Computed values

Calculations on RuAl in No. 221 (constrained to the NiAl lattice) with PET-OMat-S (machine-learned potential) yield a shear modulus (Hill average) of 143.7 GPa, a Young's modulus (Hill average) of 376.2 GPa, an elastic constant C11 of 461.7 GPa, an elastic constant C12 of 260.7 GPa, an elastic constant C44 of 182.7 GPa and a Poisson's ratio (Hill average) of 0.309. In the lab, unstrained RuAl (Pm-3m) shows a shear modulus of 106 GPa (polycrystal, experimental column of Table 8), a Young's modulus of 267 GPa and a Poisson's ratio of 0.28 (polycrystal, experimental column of Table 8).
Calculations on Pd2Co3 in R-3m with PET-OMat-S (machine-learned potential) yield a shear modulus (Hill average) of 80.28 GPa and a Young's modulus (Hill average) of 208.6 GPa.
With MACE-MPA-0 (machine-learned potential), we obtain for Mg₄GeSiO₈ in No. 156 a shear modulus (Hill average) of 57.22 GPa, a Young's modulus (Hill average) of 145.7 GPa, an elastic constant C11 of 153.3 GPa, an elastic constant C12 of 73.49 GPa, an elastic constant C13 of 58.09 GPa and an elastic constant C33 of 311.9 GPa.
With MACE-MPA-0 (machine-learned potential), we obtain for Mg₆SSe₄Te in No. 156 a shear modulus (Hill average) of 16.33 GPa, a Young's modulus (Hill average) of 43.78 GPa, an elastic constant C11 of 69.38 GPa, an elastic constant C12 of 37.94 GPa, an elastic constant C13 of 31.90 GPa and an elastic constant C33 of 69.28 GPa.